LDA run on GaAl (space group C2/m, No. 12), +2% equibiaxial strain in (001) (remark: doubtful: the k-mesh, or the interpolation on it, may be too coarse) finished: density of electronic states g(E) within roughly 0.2 eV on either side of the Fermi level = 0.375 states/eV per atom
PBEsol run on TaIrCo2 (space group P4/mmm), +2.25% shear strain between [110] and [001] finished: density of electronic states g(E) within roughly 0.2 eV on either side of the Fermi level = 0.826 states/eV per atom, mean Fermi speed = 3.048 10⁵ m/s, strain energy per atom = 4.150 meV/atom, τ = 4.656 GPa
SevenNet-0+D3(BJ) (machine-learned potential) run on La2YTaO7 (space group Cmmm, No. 65) finished: heat of formation = -3.42 eV/atom
r²SCAN run on Cu2SnGeO6 (space group R3, No. 146) finished: DOS(E_F) = 0.640 states/eV per atom, spin polarisation near the Fermi level = -100 %, maximum local spin moment = 0.714 μ_B
revPBE run on ScGaAl2N4 (space group P3m1) finished: average volume per atom = 12.2 Å3/atom
PBE run on W2HfSi6 (space group C2/m, No. 12), cell parameters taken from W2MoSi6 finished: average nearest-neighbor distance = 2.588 Å, ⟨d_NN⟩ (Hf site, 10-fold coordination) = 2.680 Å
LDA run on vanadium monoselenide (space group P6_3/mmc, No. 194) (remark: not the ground state) finished: average volume per atom = 16.0 Å3/atom; vs observed: volume = 16.59 Å³/atom (diffraction)
EAM (force field) run on Fe2CoNi (space group Pmmm, No. 47), -1% strain applied along the [010] axis finished: average volume per atom = 11.4 Å3/atom
PBE run on HfNi3B4 (space group P6_3/m, No. 176) finished: heat of formation = -0.40 eV/atom
MS2 run on InAlN2 (space group R3m, No. 160) finished: average volume per atom = 12.9 Å3/atom
PBEsol run on Ba2ZrPbO6 (space group Fm-3m, No. 225) (remark: doubtful) finished: hole effective mass m_h* harmonically averaged over directions = 1.279 mₑ
HSE06@PBE run on Mo4SSe6Te (space group Pm), +4.5% uniaxial strain along [010] finished: computed band gap E_g = 1.02 eV
PBEsol run on WGa3 (space group I4/mmm, No. 139) (remark: without LO-TO splitting) finished: top zone-centre optical mode = 214 cm⁻¹
r²SCAN run on CsCl-type YAg finished: cell parameter a = 3.628 Å, density = 6.845 g/cc, average nearest-neighbor distance = 3.142 Å; vs observed: a = 3.61 Å (diffraction)
rev-vdW-DF2 run on AlB4N5 (space group Cm, No. 8), at 12 gigapascals finished: cell parameter a = 9.370 Å, unit cell dimension b = 2.580 Å, lattice constant c = 8.010 Å, density = 2.951 g/cc, average nearest-neighbor distance = 1.461 Å, shortest Al nearest-neighbour distance = 1.724 Å
MACE-MPA-0 (machine-learned potential) run on Ga2AlN3 (space group Cm, No. 8) finished: average volume per atom = 11.3 Å3/atom
PBE run on FeCoB2 (space group Pmn2_1, No. 31), +1.5% (001) biaxial strain, out-of-plane dimension fixed finished: density of electronic states g(E) within roughly 0.2 eV on either side of the Fermi level = 0.602 states/eV per atom, spin polarisation near the Fermi level = -65.51 %, maximum local spin moment = 1.332 μ_B, strain energy per atom = 6.801 meV/atom, avg. in-plane stress (+ = tension) = 9.057 GPa
SCAN run on RhCu (space group P-6m2, No. 187), -1% equibiaxial strain in (0001) (remark: doubtful: the run may have ended in a false, metastable or unconverged electronic or spin state) finished: net magnetic moment μ = 0.00 μ_B/atom
revPBE+D3 run on Ga7P5As2 (space group R3m, No. 160) finished: average volume per atom = 21.7 Å3/atom
r²SCAN run on hcp ruthenium (space group P6_3/mmc, No. 194), -2.4% equibiaxial strain in (11-20) finished: average volume per atom = 13.1 Å3/atom; vs observed: unstrained Ru (P63/mmc): volume = 13.55 Å³/atom (diffraction)
PBEsol run on AlCu (space group P4/mmm, No. 123), +1.5% equibiaxial strain in (001) finished: average volume per atom = 13.2 Å3/atom; vs observed: unstrained AlCu (C2/m): volume = 14.03 Å³/atom (diffraction)
PBE run on HfZrN2 (space group P4/mmm) finished: bulk modulus = 262 GPa
PBE run on AgO (space group P21/c), +0.8% biaxial strain in the (001) plane finished: largest Ag–ligand distance in the first coordination shell = 2.131 Å, relative change in the (001) interplanar spacing = -0.735 %
PBE run on HfTaMoC3 (space group C2/c, No. 15) finished: cell parameter a = 5.514 Å, unit cell dimension b = 9.525 Å, lattice constant c = 5.501 Å, density = 11.99 g/cc, average nearest-neighbor distance = 2.218 Å, angle β between the conventional lattice vectors a and c = 109.5 degrees